First-principles data

ZrV<sub>2</sub>O<sub>4</sub> (zirconium vanadium oxide) (P4<sub>1</sub>22) was studied in r²SCAN+U, where its formation energy from the elements equals -2.8 eV/atom. CoNiPd<sub>4</sub>Si<sub>3</sub> (cobalt nickel palladium silicide) (Amm2) was studied in PBEsol, where its rigidity modulus equals 42 GPa and its elastic modulus (E) equals 117 GPa. Within r2SCAN, NaNbF<sub>6</sub> (sodium hexafluoroniobate) (Fm-3m) is found to have a formation energy from the elements of -3.4 eV/atom. Within r²SCAN+U, Mn<sub>2</sub>V<sub>3</sub>O<sub>8</sub> (manganese vanadium oxide) (P6<sub>3</sub>) is found to have a B<sub>0</sub> of 141 GPa. intermetallic Ti<sub>3</sub>Mn<sub>5</sub>Al (P6<sub>3</sub>/mcm) was studied in PBEsol, where its mass per unit volume equals 6.51 g/cc, its E<sub>compound</sub> − E<sub>competing</sub> phases equals 11 meV atom⁻¹ and its DOS(E<sub>F</sub>) equals 1.04 per eV per atom. YAl3N4 (Cm) was studied in r2SCAN, where its net spin moment equals 0.0 μB/atom. Rh<sub>2</sub>GeS<sub>5</sub> (P2/m) was studied in r²SCAN+rVV10, where its mass per unit volume equals 4.98 g/cc, its E<sub>compound</sub> − E<sub>competing</sub> phases equals -51 meV atom⁻¹ and its cohesive energy E<sub>c</sub> equals 4.49 eV/atom. Within r2SCAN, Y<sub>3</sub>CoFe<sub>3</sub>O<sub>10</sub> (yttrium cobalt iron oxide) (C2/m) is found to have a volume per atom of 12 A^3/atom. Within r²SCAN+DMFT at 600 K with a fixed double counting, Ta6Co6Si (R-3m) is found to have a proportion of states on the magnetic ions at the poorer edge of the DMFT band gap, defined as 0 if the gap is absent or set by a broad band of 0.00 %. Within r²SCAN+rVV10, Ag5AlS4 (P-421c) is found to have a volume per atom of 19 A^3/atom. Within r²SCAN+rVV10, MgPdSb<sub>2</sub> (magnesium palladium antimonide) (P6<sub>3</sub>mc) (non-spin-polarized) is found to have a volume per atom of 23 A^3/atom. Within r2SCAN, CuAl<sub>3</sub>O<sub>5</sub> (copper aluminum oxide) (Cm) is found to have a net spin moment of 0.0 μB/atom. MnAuSi2 (P4/mmm) was studied in r2SCAN, where its formation energy from the elements equals -0.1 eV/atom. Sr<sub>4</sub>CuO<sub>5</sub> (strontium copper oxide) (Cmcm) was studied in r2SCAN, where its mass per unit volume equals 5.10 g/cc, its E<sub>compound</sub> − E<sub>competing</sub> phases equals 29 meV atom⁻¹ and its cohesive energy E<sub>c</sub> equals 5.08 eV/atom. Within PBEsol+DMFT at 600 K with a fixed double counting, intermetallic K<sub>3</sub>CoSn<sub>4</sub> (Pmmn) (double counting: fixed, bands: pbesol, kelvin: 600) is found to have a proportion of states on the magnetic ions at the poorer edge of the DMFT band gap, defined as 0 if the gap is absent or set by a broad band of 0.00 %. Ba<sub>2</sub>CuZrN<sub>3</sub> (barium copper zirconium nitride) (Cmme) was studied in r2SCAN, where its volume per atom equals 21 A^3/atom. Within r²SCAN+rVV10, GaNbSbO5 (P21/c) is found to have a formation energy from the elements of -2.1 eV/atom. Within r2SCAN, the (111) facet of W<sub>3</sub>MnSi<sub>8</sub> (tungsten manganese silicide) (P4/mmm) is found to have a work function Φ of 5.1 eV. Within r2SCAN, Ti<sub>6</sub>Co<sub>16</sub>Si<sub>7</sub> (titanium cobalt silicide) (Fm-3m) is found to have a formation energy from the elements of -0.5 eV/atom. Within r²SCAN+rVV10, pyrite copper disulfide is found to have a computed VBM–CBM gap of 0.0 eV. As measured, CuS2 (Pa-3) has a band gap of 0 eV (a metal, no gap). Within r²SCAN+U, ZrV<sub>2</sub>O<sub>6</sub> (zirconium vanadium oxide) (Pca2<sub>1</sub>) is found to have a formation energy from the elements of -2.9 eV/atom. Within r²SCAN+rVV10, TiCu4As2P2 (R-3m) is found to have a formation energy from the elements of -0.3 eV/atom. Within r2SCAN, BeGeO<sub>3</sub> (R-3c) is found to have a mass per unit volume of 5.20 g/cc, an E<sub>compound</sub> − E<sub>competing</sub> phases of 140 meV atom⁻¹ and a cohesive energy E<sub>c</sub> of 5.39 eV/atom. Zn2SiTe4 (I-4) was studied in r²SCAN+rVV10, where its net spin moment equals 0.0 μB/atom.